First-principles data

GGA-PBEsol gives Hf2CoPt3Si4 (C222) a net moment of 0.07 μB/atom. AM05 predicts that Co3Cu (I4/mmm) has a net moment of 1.23 μB/atom. vdW-DF-cx gives HfVO4 (P-4m2) a net moment of 0.17 μB/atom. GGA-PBEsol predicts that ZrHfFe4 (F-43m) has a net moment of 0.98 μB/atom. r²SCAN predicts that Fe3MnPtNi (P4mm) (-2.25% biaxial strain in the (001) plane) has a net moment of 2.05 μB/atom. r²SCAN predicts that CaGeCrO4 (Pnma) has a net moment of 0.00 μB/atom. In experiments on unstrained PtNi3 (Cu3Au type, Pm-3m), the saturation moment per atom is 0.415 μB (0 K, ordered state). GGA-PBE predicts that L12 PtNi3 (Pm-3m) (in the unit cell of PtCu3) has a net moment of 0.64 μB/atom. AM05 gives LiMnSb2 (P4/nmm) a net moment of 0.00 μB/atom. GGA-PBE predicts that Mn5CuSe6 (R-3) (remark: not the ground state) has a net moment of 1.75 μB/atom. PBE+D3(BJ) predicts that HfVSe4 (P-3m1) (-2% biaxial strain in the (0001) plane) has a net moment of 0.17 μB/atom. GGA-PBEsol predicts that TiRuO4 (P21/c) (+3% biaxial strain in the (010) plane) has a net moment of 0.07 μB/atom. r²SCAN gives Mn3InC (Pm-3m) (spins alternating (111) planes) a net moment of 0.00 μB/atom. GGA-PBE predicts that TbAs (Fm-3m) has a net moment of 2.98 μB/atom. When unstrained FeB (beta-FeB type, Pnma) is measured, the saturation moment per atom is 0.55 μB (4 K, magnetometry). GGA-PBEsol predicts that beta-FeB (Pnma) (-2.25% biaxial strain parallel to (001), zero out-of-plane strain) has a net moment of 0.56 μB/atom. GGA-PBEsol gives Mn2CoCuSb2 (P-4m2) (biaxially strained by +3% in the (100) plane) a net moment of 1.33 μB/atom. GGA-PBEsol gives SrZrFe4 (F-43m) (magnetic ordering: ferromagnetic) a net moment of 1.16 μB/atom. PBE+U gives Eu2Ir3Zn10 (P4/mbm) a net moment of 0.96 μB/atom. WC predicts that Fe7Co5Ni2 (P2/m) has a net moment of 2.05 μB/atom. GGA-PBEsol gives LaNi4Au (P-6m2) a net moment of 0.16 μB/atom. LDA (VWN) gives Co2PtCu4 (R3m) a net moment of 0.48 μB/atom. GGA-PBEsol gives Fe2PtNi (Pmm2) (biaxially strained by -0.5% in the (010) plane) a net moment of 1.55 μB/atom. GGA-PBEsol predicts that β-NiMn (under 16 GPa pressure) has a net moment of 2.12 μB/atom. GGA-PBEsol gives CoNiCu2 (P3m1) (biaxially strained by -2.4% in the (0001) plane) a net moment of 0.45 μB/atom. GGA-PBE gives Ru3IrCo3 (P3m1) (uniaxial ε_[0001] = -3%, ε⊥ = 0) a net moment of 0.60 μB/atom. r²SCAN gives a freestanding sheet of HfVS4 a net moment of 0.17 μB/atom. r²SCAN gives CaV2O4 (Pnma) a net moment of 0.00 μB/atom. GGA-PBE predicts that Mn2Ni3Au3 (P-4m2) has a net moment of 1.16 μB/atom. GGA-PBEsol gives HfZr2CrF12 (R-3m) (biaxially strained by +1.2% in the (0001) plane) a net moment of 0.19 μB/atom. r²SCAN gives La5Re3NiO16 (P-1) a net moment of 0.00 μB/atom. HSEsol predicts that thiospinel CuV2S4 has a net moment of 0.43 μB/atom. r2SCAN+rVV10 gives CdCl2-type NiCl2 (R-3m) a net moment of 0.00 μB/atom. HSE gives α-MnS (Fm-3m) (in the unit cell of MnSe) a net moment of 2.50 μB/atom.